## B<sub>2</sub>PtRe in R-3m
DFT (PBE) results
volume: 11.1 Å³ per atom

## SrCl<sub>2</sub>·2H<sub>2</sub>O in C2/c
r2SCAN+rVV10 results
volume: 13.1 Å³ per atom
observed: volume = 13.43 Å³/atom (300 K, diffraction)

## TiCoRuGe in F-43m
r2SCAN meta-GGA results
volume: 13.2 Å³ per atom

## NaLa2OsO6 in P21/c
r2SCAN meta-GGA results
volume: 13.5 Å³ per atom
observed: volume = 13.38 Å³/atom (294 K, diffraction)

## O<sub>9</sub>Rb<sub>6</sub>Te<sub>2</sub> in C2/c
r2SCAN meta-GGA results
volume: 20.8 Å³ per atom

## MnTaN2 in Cmcm
r2SCAN meta-GGA results
volume: 10.4 Å³ per atom

## BiCdNi<sub>4</sub> in F-43m
r2SCAN meta-GGA results
volume: 14.2 Å³ per atom

## BaPb2TeO6 in Cm
r2SCANh results
volume: 16.0 Å³ per atom

## Cl<sub>6</sub>LuY in Amm2
r2SCAN0 results
volume: 24.5 Å³ per atom

## Ni<sub>4</sub>SnY in P6/mmm
r2SCAN meta-GGA results
volume: 15.2 Å³ per atom

## LaYSb in I4/mmm, no spin
r2SCAN meta-GGA results
volume: 31.4 Å³ per atom

## zircon gadolinium vanadate
r2SCAN+rVV10 results
volume: 13.6 Å³ per atom
observed: volume = 13.63 Å³/atom (diffraction)